DFT results

According to HSE, Sc2Hf3GaSb3 (space group P63/mcm) has a calculated bandgap energy of 0.00 eV. According to r²SCAN, CsHf₂Zr₄As₄Te₄ (space group P2/m) has a calculated bandgap energy of 0.00 eV. At the HSE level, rhombohedral Bi2Te3 (space group R-3m) shows a calculated bandgap energy of 0.86 eV. When it is measured, the band gap is 0.13 eV (298 K). According to r²SCAN, NpO₃ (space group R3̄c) has a calculated bandgap energy of 1.74 eV. According to r²SCAN+U, Cu₂MgTiO₄ (space group C2/m) has a calculated bandgap energy of 1.13 eV. At the HSE level, LiZn₂InTe₄ (space group I4̄2m) shows a calculated bandgap energy of 2.19 eV. At the HSE level, Cs₃In₂BiAs₂ (space group Cmce) shows a calculated bandgap energy of 0.81 eV. According to HSE, LaZnGa₂AlP₄O (space group R3m) has a calculated bandgap energy of 1.84 eV. According to HSE, Mg2HgZnTe4 (space group I-4) has a calculated bandgap energy of 2.12 eV. According to HSE, α-TiNBr (space group Pmmn) has a calculated bandgap energy of 1.60 eV. At the an optimally tuned hybrid with spin-orbit coupling level, MgTe (space group F-43m) shows a calculated bandgap energy of 3.85 eV. In the lab, it shows a band gap of 3.67 eV (2 K). According to r²SCAN, W₄GeSi₇ (space group P4mm) has a calculated bandgap energy of 0.00 eV.